Calculated properties

[r2SCAN meta-GGA] Mn3As (No. 63): formation energy = -0.3 eV/atom
[anisotropic Eliashberg theory in r2SCAN] In2AuDy (No. 139): superconducting temperature by anisotropic Eliashberg theory in r2SCAN = 0.1 K
[HSE06 hybrid DFT] GaCd2CuS4 (No. 8): calculated band gap = 1.1 eV
[r2SCAN+rVV10] Na2CsAsO4 (No. 121): volume = 16 Å³/atom
[DFT (PBEsol)] Mg5Rh2 (P63/mmc): density = 4.33 g/cm³, energy above competing phases = 0 meV/atom, states at Fermi level = 0.34 per eV per atom
[r2SCAN+U] MoScO2 (No. 15): largest atomic moment = 2.13 μB, magnetisation = 0.00 T, lead of parallel spins over the best other order = -567 meV per magnetic atom
[HSE06 hybrid DFT] Ca4Bi6O13 (Amm2): calculated band gap = 2.9 eV; vs expt.: band gap = 2.82 eV (powder, diffuse reflectance)
[HSE06 hybrid DFT] Gd4CaO7 (No. 2): calculated band gap = 5.3 eV
[Boltzmann equation in r2SCAN+U] NiMg30YO32 (No. 123) (remark: without scattering by spins): ratio of the best direction's lattice thermal conductivity to the worst's at 300 K by the Boltzmann equation in r2SCAN+U = 1.09, lattice thermal conductivity in r2SCAN+U at 300 K in the worst direction = 15.2 W/(m K), mean lattice thermal conductivity at 300 K by the Boltzmann equation in r2SCAN+U = 15.70 W/(m K)
[r2SCAN+rVV10] PrAsSe (P4/nmm): formation energy = -1.7 eV/atom
[BSE on r2SCAN] rocksalt calcium monosulfide: linear dichroism of the S K edge = 0.00 Mb, depth of the S K edge's first peak under the conduction band by the Bethe-Salpeter equation = -3.0 eV
[r2SCAN meta-GGA] TlLaS2 (R-3m): shear modulus = 23 GPa, Young's modulus = 58 GPa
[r2SCAN meta-GGA] SnMn2S4 (No. 62): volume = 22 Å³/atom
[HSE06, on the structure from r2SCAN+U, of the electrons alone, at long wavelengths] WZrO4 (No. 141): birefringence = 0.017, refractive index = 2.328
[HSE06's gap, shifted by Allen-Heine-Cardona theory (r2SCAN) and a learned potential's expansion (of a structure that only it relaxed)] ordered Mg0.25Zn0.75Te (No. 121): band gap at 300 K, with r2SCAN's phonons = 2.21 eV
[HSE06 hybrid DFT] pyrite-type CdSe2: calculated band gap = 1.5 eV
[r2SCAN meta-GGA] Rh4Mn (No. 87), (231)-oriented surface: surface energy = 2.3 J/m2
[r2SCAN meta-GGA] Ti6CN2 (No. 136): volume = 13 Å³/atom
[phonons at Γ and the response to a field (r2SCAN+rVV10)] ordered Mg0.75Hg0.25Te (No. 160), temperature: 300, bands: hse06, carriers: electrons, doping: 19: static permittivity, as AMSET was given it = 9.9, polar phonon's effective energy = 18 meV
[r2SCAN+U] CuMn2O5 (C2/c): formation energy = -1.5 eV/atom
[r2SCAN meta-GGA] Li2ZnGeO4 (lithium zinc orthogermanate) (No. 7): hydrostatic piezoelectric coefficient = 0.5 pC/N, largest piezoelectric shear coefficient = 11.9 pC/N, largest coupling of a shear thickness vibration = 10.3 %
[r2SCAN meta-GGA] hexagonal dinickel phosphide, (10-11)-oriented surface, nonmagnetic calculation: surface energy = 1.2 J/m2
[HSE06 hybrid DFT] β-calcium orthosilicate: calculated least direct gap = 6.66 eV
[AMSET without the carriers' screening of phonons (r2SCAN's bands fitted to HSE06's, with spin-orbit coupling)] CuAl5Te8 (P-42m): Seebeck coefficient with 10¹⁹ holes per cm³ at 600 K by AMSET = 529 μV/K, rate at which polar phonons scatter holes in the pure crystal at 600 K = 127.5 per ps, share of polar phonons in the pure crystal's scattering of holes at 600 K = 80 %, conductivity with 10¹⁹ holes per cm³ at 600 K by AMSET = 16 S/cm
[r2SCAN+U+rVV10] spiroffite-type Co2Te3O8: bulk modulus = 59 GPa; vs expt.: bulk modulus = 40 GPa (powder, synchrotron X-ray diffraction in neon)
[r2SCAN+rVV10] GaSr6N5 (No. 193): net magnetic moment = 0.0 μB/atom
[G0W0 from r2SCAN] β-sodium metagallate: calculated excess of the least direct gap over the band gap by G0W0, before the exciton = 0.00 eV
[r2SCAN meta-GGA] Ca2AgO3 (C2/m): formation energy = -2.2 eV/atom
[isotropic Eliashberg theory in r2SCAN] NbO (niobium(II) oxide) (No. 221): superconducting temperature by isotropic Eliashberg theory in r2SCAN, with any correction for spin-orbit coupling = 2.4 K
[a photodiode's simulation (drift-diffusion, with HSE06's gap and AMSET on r2SCAN's bands)] pyrite-type tin(IV) oxide (No. 205): photodiode bandwidth = 7.43 GHz, bandwidth-efficiency product = 7.43 GHz, saturation current density = 725.5 A/cm², quantum efficiency at 248 nm = 100 %
[TASK] BeMgSi2P4 (No. 82): calculated excess of the least direct gap over the band gap in TASK = 0.00 eV
[r2SCAN+rVV10] La3SrTe4 (No. 166), (01-18)-oriented surface: surface energy = 0.5 J/m2